Within GGA-PBEsol, SnCsIClBr (No. 47) (superlattice with 1/1 periodicity) is found to have an enthalpy of formation of -1.3 eV per atom. Within GGA-PBEsol, tantalum dioxyfluoride (No. 123) is found to have an enthalpy of formation of -2.9 eV per atom. In4AsPSb2 (P-42m) (1 + 1 superlattice) was studied in GGA-PBE, where its enthalpy of formation equals -0.1 eV per atom. the Pd-Pt-Au compound PdPtAu2 (No. 187) (superlattice with 1/1 periodicity) was studied in AM05 (remark: doubtful: it includes the strain energy of another functional's geometry), where its enthalpy of formation equals 0.0 eV per atom. Within GGA-PBE, ZrHfCN (No. 187) (superlattice with 4/4 periodicity) is found to have an enthalpy of formation of -1.2 eV per atom. Ti4CN (No. 119) was studied in r²SCAN (remark: doubtful: it includes the strain energy of another functional's geometry), where its enthalpy of formation equals -1.1 eV per atom. the titanium aluminum antimonide Ti2AlSb (No. 47) was studied in PET-OMat-S (machine-learned potential), where its enthalpy of formation equals -0.3 eV per atom. Within DFT-LDA, CsKSn2P2 (P3m1) (1 + 1 superlattice) (remark: doubtful: it includes the strain energy of another functional's geometry) is found to have an enthalpy of formation of -0.4 eV per atom. ZrNbSi2 (Immm) was studied in GGA-PBE, where its enthalpy of formation equals -0.4 eV per atom. Within r2SCAN+rVV10, a sheet of MoTe2 (remark: doubtful: it includes the strain energy of another functional's geometry) is found to have an enthalpy of formation of -0.2 eV per atom. the Hf-Zr-Al-Sn compound Hf3Zr3AlSn (No. 146) (superlattice with 1/1 periodicity) was studied in rev-vdW-DF2 (remark: doubtful: it includes the strain energy of another functional's geometry), where its enthalpy of formation equals -0.3 eV per atom. Al3AsSb2 (P3m1) was studied in revPBE+D3(BJ) (remark: doubtful: it includes the strain energy of another functional's geometry), where its enthalpy of formation equals -0.1 eV per atom. AlBP2 (No. 156) was studied in GGA-PBEsol, where its enthalpy of formation equals -0.2 eV per atom. Within GGA-PBEsol, magnesium metagermanate (No. 8) is found to have an enthalpy of formation of -2.0 eV per atom. Experiment gives MgGeO3 (phase not stated) a formation enthalpy of -1208.3 kJ/mol (298 K). Within GGA-PBE, ordered Cd0.25Hg0.25Zn0.5Te (No. 156) (superlattice with 1/1 periodicity) (remark: doubtful: it includes the strain energy of another functional's geometry) is found to have an enthalpy of formation of -0.4 eV per atom. the Ca-La-Pb-Sn compound CaLaPbSn5 (No. 25) (superlattice with 3/3 periodicity) was studied in PET-OMat-S (machine-learned potential), where its enthalpy of formation equals -0.5 eV per atom. In4P2SbAs (P-4m2) (2 + 2 superlattice) was studied in GGA-PBEsol, where its enthalpy of formation equals -0.1 eV per atom. Within rSCAN, ordered PdSi0.5Ge0.5 (No. 14) (superlattice with 2/2 periodicity) (remark: doubtful: it includes the strain energy of another functional's geometry) is found to have an enthalpy of formation of -0.5 eV per atom. Within GGA-PBE, strontium titanate (No. 99) is found to have an enthalpy of formation of -3.2 eV per atom. Experimentally, SrTiO3 (perovskite, Pm-3m) has a formation enthalpy of -1653 kJ/mol (galvanic cell measurements). A freestanding sheet of ordered In0.5Ga0.5Te was studied in vdW-DF-cx (remark: doubtful: it includes the strain energy of another functional's geometry), where its enthalpy of formation equals -0.2 eV per atom. Within DFT-LDA, HfTiSe2S2 (P3m1) (remark: doubtful: it includes the strain energy of another functional's geometry) is found to have an enthalpy of formation of -1.4 eV per atom. Within r²SCAN, Ta3AsP2 (No. 44) (remark: doubtful: it includes the strain energy of another functional's geometry) is found to have an enthalpy of formation of -0.9 eV per atom. Within GGA-PBE, cubic perovskite TaSrO3 (No. 221) (remark: doubtful: it includes the strain energy of another functional's geometry) is found to have an enthalpy of formation of -2.8 eV per atom. Within MACE-MPA-0+D3(BJ) (machine-learned potential), CsRbO2 (Pmmn) (1 + 1 superlattice) is found to have an enthalpy of formation of -1.2 eV per atom. Within r²SCAN, ordered In0.5Ga0.25Al0.25Sb0.5As0.5 (No. 25) (superlattice with 2/2 periodicity) is found to have an enthalpy of formation of -0.3 eV per atom. Within PET-OMat-S (machine-learned potential), the cobalt manganese titanium antimonide Co4Mn2TiSb (No. 129) (superlattice with 2/2 periodicity) is found to have an enthalpy of formation of -0.2 eV per atom. the Ti-Ta-W compound TiTaW (No. 74) was studied in PET-OMAD-S (machine-learned potential), where its enthalpy of formation equals 0.0 eV per atom. ordered CdTe0.25S0.25Se0.5 (No. 156) (superlattice with 3/3 periodicity) was studied in r²SCAN, where its enthalpy of formation equals -0.7 eV per atom. Within rev-vdW-DF2, a freestanding sheet of MoSeTe is found to have an enthalpy of formation of -0.4 eV per atom. Al2CO (R3m) was studied in GGA-PBEsol, where its enthalpy of formation equals -1.1 eV per atom. Within SevenNet-l3i5 (machine-learned potential), ordered SnTe0.25S0.25Se0.5 (No. 123) (superlattice with 1/1 periodicity) is found to have an enthalpy of formation of -0.4 eV per atom. Within rSCAN, the Ba-Mg-Bi compound BaMg2Bi2 (No. 164) (remark: doubtful: it includes the strain energy of another functional's geometry) is found to have an enthalpy of formation of -0.8 eV per atom.